First-principles data

Sn4SiGe3 (space group P3m1), -1.5% biaxial strain in the (0001) plane / HSEsol / calculated minimum direct energy gap 0.326 eV
hcp Tc (space group #194), pressurized to 20 GPa / CHGNet 0.3.0 (machine-learned potential) / volume per atom 14 Å³ per atom [experiment: Tc (P63/mmc) at ambient pressure: volume = 14.30 Å³/atom (diffraction)]